{"compound": "magnesium aluminium oxide spinel", "method": "HSE", "calculated band gap Eg [eV]": 7.21}
{"compound": "BeAg2GeSe4", "space_group": "I-4, #82", "method": "r²SCAN", "K0 [GPa]": 59}
{"compound": "GaCoMg (001) surface", "space_group": "P4122, #91", "method": "r²SCAN", "E_vac − EF [eV]": 3.92}
{"compound": "Rb2AlH4F", "space_group": "P4/mmm", "method": "r²SCAN", "density [g/cc]": 2.59, "energy above the convex hull of competing phases [meV atom⁻¹]": 35, "E_coh per atom [eV per atom]": 2.84}
{"compound": "NiTeO3 (nickel(II) tellurite)", "space_group": "Pnma, #62", "method": "r2SCAN+U", "modulus of rigidity (G) [GPa]": 66, "Young's modulus (Y) [GPa]": 166}
{"compound": "Ga10FeLa2", "space_group": "I4/mmm, #139", "method": "r²SCAN", "K0 [GPa]": 78}
{"compound": "LaAsTe", "space_group": "Pnma, #62", "observed": "volume = 28.05 Å³/atom (153 K, diffraction)", "method": "r2SCAN+D4", "cell volume per atom [Å3/atom]": 28.6}
{"compound": "NiCoSi4", "space_group": "R-3m, #166", "method": "r²SCAN", "modulus of rigidity (G) [GPa]": 89, "Young's modulus (Y) [GPa]": 230}
{"compound": "AuSiP (11-20) surface", "space_group": "R3m, #160", "method": "r²SCAN", "surface formation energy [J/m^2]": 0.88}
{"compound": "IrMnO4 (110) surface", "space_group": "I41md, #109", "method": "r²SCAN", "surface formation energy [J/m^2]": 1.83}
{"compound": "NaZn2GaTe4", "space_group": "I-42m", "method": "r2SCAN+rVV10", "cell volume per atom [Å3/atom]": 30.7}
{"compound": "AlGaFe", "space_group": "I4mm, #107", "method": "r²SCAN", "enthalpy of formation [eV per atom]": -0.12}
{"compound": "CoErB", "space_group": "Pnma, #62", "method": "r²SCAN", "density [g/cc]": 9.29, "energy above the convex hull of competing phases [meV atom⁻¹]": 100, "D(EF) [per eV per atom]": 0.59}
{"compound": "ordered Rb0.5K0.5S", "space_group": "P-62m, #189", "method": "r2SCAN+rVV10", "enthalpy of formation [eV per atom]": -1.11}
{"compound": "Bi2SiO5 (bismuth metasilicate)", "space_group": "Cmc21, #36", "method": "r2SCAN+rVV10", "enthalpy of formation [eV per atom]": -2.04}
{"compound": "RuSi4P4 (11-1) surface", "space_group": "P1, #1", "method": "r2SCAN+rVV10", "surface formation energy [J/m^2]": 1.56}